Task: estimate the r²SCAN+rVV10 result for Mg2CdZn3Te6 in P3m1, #156.
Answer: D(E) averaged from about 0.4 eV below to about 0.4 eV above EF 0.331 states/eV per atom

Task: estimate the GW (G0W0 from HSE06) result for RbNaZnO2 in I4mm, #107.
Answer: computed bandgap 4.2 eV

Q: What does MS2 give for V in P6/mmm, #191?
A: The average volume per atom is 14 Å^3/atom.
In experiments on V (Im-3m), the volume is 13.85 Å³/atom (300 K, diffraction).

Task: estimate the rVV10 result for ZrTiSe5S in Pm, #6.
Answer: E_f -0.9 eV/atom